Calculated properties

crystal & symmetry & system & functional & remark & result & lab value \\
\hline
orthorhombic cesium zirconate & Cmcm & - & DFT-r2SCAN & - & computed largest gap near E$_F$ 4.465 eV; computed HOMO-LUMO gap 4.465 eV & - \\
perovskite YTiO3 & Pnma & - & HSE12s & doubtful & computed largest gap near E$_F$ 2.964 eV & band gap = 0.6 eV (single crystal, 4 K, absorption onset) \\
HfSTe & P21/m & - & HSE06+D3(BJ) & - & computed largest gap near E$_F$ 0.309 eV; computed HOMO-LUMO gap 0.309 eV & - \\
tetragonal Sc$_2$InAl$_2$N$_5$ & I4mm & zirconium-on-scandium substitution (ZrSc) (site 2 of 2), 1 out of 10 & DFT-HSE06 & - & computed largest gap near E$_F$ 1.113 eV; computed HOMO-LUMO gap 0.000 eV & - \\
SiGe & P-4m2 & As substituting for Ge (next to 4 Si), 1 in 32 & r2SCAN+rVV10 & - & computed largest gap near E$_F$ 0.431 eV; computed HOMO-LUMO gap 0.000 eV & Si0.5Ge0.5 (alloy, amorphous): optical gap = 1.43 eV (film, hydrogenated a-Si,Ge:H, about 50 at.% Ge, magnetron sputtered, Tauc plot) \\
LiNbO3-type MgTiO3 & R3c & Mn substituting for Ti, 12.5% Mn & vdW-DF-cx & - & computed largest gap near E$_F$ 1.841 eV; computed HOMO-LUMO gap 1.841 eV & undoped MgTiO3 (R-3): band gap = 3.7 eV (298 K) \\
LiSb3O8 & P21/c & neutral O interstitial, 48-atom cell & DFT-HSE06 & - & computed largest gap near E$_F$ 2.715 eV; computed HOMO-LUMO gap 2.715 eV & - \\
NaBiZr2O6 & C2/m & - & DFT-HSE06 & - & computed largest gap near E$_F$ 4.298 eV; computed HOMO-LUMO gap 4.298 eV & - \\
tetragonal Cd$_5$STe$_4$ & I$\bar{4}$m2 & neutral native tellurium interstitial (Te$_{i}$), 30-atom supercell & DFT (LDA) & - & computed largest gap near E$_F$ 0.200 eV; computed HOMO-LUMO gap 0.200 eV & - \\
monoclinic SrClBr & Pm & neutral missing chlorine atom (VCl) (4-fold site), 24-atom supercell & DFT-HSE06 & - & computed largest gap near E$_F$ 4.085 eV; computed HOMO-LUMO gap 0.816 eV; cell spin magnetic moment 1 μ_B; max. atomic spin moment m$_s$ 0.025 μ_B & - \\
monoclinic SnGe$_4$Si & Cm & neutral tin antisite on the germanium site (SnGe) (site 8 of 8), 36-atom supercell & r2SCANh & - & computed largest gap near E$_F$ 0.764 eV; computed HOMO-LUMO gap 0.764 eV & - \\
tetragonal zinc bromide & P4$_2$/nmc & bismuth-on-zinc substitution (BiZn), 1 out of 8 & M06-SX & - & computed largest gap near E$_F$ 2.094 eV; computed HOMO-LUMO gap 1.582 eV; cell spin magnetic moment 1 μ_B; max. atomic spin moment m$_s$ 0.476 μ_B & - \\